DFT results

| crystal | space group | system | theory | remark | average volume per atom [Å3/atom] | observed |
|---|---|---|---|---|---|---|
| K2NiF4-type Ca2SiO4 | - | - | PET-OMAD-S+D3(BJ) (machine-learned potential) | - | 10.3 | Ca2SiO4 (P21/c): volume = 12.36 Å³/atom (diffraction) |
| tetragonal Zn2MgSSe2 | I-4m2 | - | mBEEF | - | 23.1 | - |
| ZrMnZn4 | F-43m | - | HSE06 | - | 16.0 | - |
| hexagonal Ga3PtSc3Si2 | P-62m | - | r2SCAN-L | - | 16.9 | - |
| tetragonal HgRhZr2 | P4/mmm | - | optB86b-vdW | doubtful: it relaxed to a cell whose proportions differ from the given one's by over 8% | 19.5 | - |
| monoclinic Ga2In2AlAs5 | Cm | - | PBEsol | - | 24.8 | - |
| tetragonal Al2GaScN4 | P-42m | - | MACE-MPA-0 (machine-learned potential) | - | 11.8 | - |
| tetragonal Ga2SiTe | I-42d | - | r2SCAN | - | 25.8 | - |
| tetragonal AlPt2MgCd | I-4m2 | - | r2SCAN | - | 18.0 | - |
| trigonal IrLaPoO6 | P312 | - | PET-MAD-S 1.6 (machine-learned potential) | - | 14.8 | - |
| tetragonal TaNaLi2S4 | P-42m | +3% biaxial strain parallel to (001) | PBEsol | - | 33.0 | - |
| trigonal Pb3GeSn2 | P3m1 | - | LDA | - | 33.1 | - |
| tetragonal InZnLu2 | P4/mmm | - | SOGGA | - | 21.9 | - |
| Ca3PbO5 | P-43m | - | BEEF-vdW | - | 17.1 | - |
| rhombohedral Si2Ge3 | R-3m | - | PET-MAD-S 1.6 (machine-learned potential) | - | 21.7 | - |
| orthorhombic AlKSeTe | I212121 | +1.2% [010] uniaxial strain | r2SCAN | - | 32.8 | - |